Calculated properties

We ran r2SCAN+rVV10 on YCuOSe in P4/nmm, No. 129 and found that its formation energy is -2.21 eV/atom.
When La3SbAs2 (01-12) in P-3m1, No. 164 is calculated with r2SCAN+rVV10, the surface energy is 0.73 J/m2.
We ran r2SCAN on Pd9B in P-31m, No. 162 and found that its density is 11.24 g/cm³, its energy above competing phases is 12 meV/atom, its cohesive energy is 4.44 eV/atom and its states at Fermi level is 1.19 per eV per atom.
We ran r2SCAN+rVV10 on the (100) surface of LaNi2Si2 in I4/mmm (no spin) and found that its work function is 4.02 eV.
We ran r2SCAN on corundum-type Ir2O3 and found that its formation energy is -0.48 eV/atom.
We ran r2SCAN on K3RhF6 in P21/c, No. 14 and found that its formation energy is -2.63 eV/atom.
We ran a hybrid's calculation of manganese's light (HSE06 ΔSCF on r2SCAN+U's structure, scaled to measurement) on CdP2O6 in I-4 and found that its energy of Mn²⁺'s emission is 2.35 eV.
When the HO–Si–Si–CN surface dimer is calculated with VASP (PBE, half hole), the Si 2p shift of the right atom is 0.67 eV.
We ran r2SCAN on the (001) surface of silicon after addition of 3 Ge (structure no. 434241) and found that its energy from the start is -0.87 eV.
We ran r2SCAN+rVV10 on CeAuSb (10-11) in P63/mmc, No. 194 and found that its surface energy is 0.91 J/m2.
When GeO2 grown at 700 °C (anion share 1) with Al at a doping level of 10^15.5 cm⁻³ is calculated with VASP (PBEsol) (remark: an upper limit), the log10 of the compensating charge per cm³ is 12.
When NiPtGa2 in Fm-3m, No. 225 is calculated with r2SCAN, the density is 12.07 g/cm³, the energy above competing phases is 135 meV/atom, the cohesive energy is 4.42 eV/atom and the states at Fermi level is 0.43 per eV per atom.
We ran r2SCAN+rVV10 on Ba2ScAuSi2 in P-4m2, No. 115 and found that its net magnetic moment is 0.00 μB/atom.
When vacancy-ordered double perovskite Cs2TiCl6 is calculated with HSE06, the theoretical least direct gap is 3.59 eV.
When OV⁰ in 3C-SiC at (+1.5, +1.5, −1)% strain is calculated with ΔSCF r2SCAN with transition dipole from the orbitals, the radiative lifetime is 37.7 ns.
We ran r2SCAN+rVV10 on 2H-MoS2 in P63/mmc, No. 194 and found that its net magnetic moment is 0.00 μB/atom.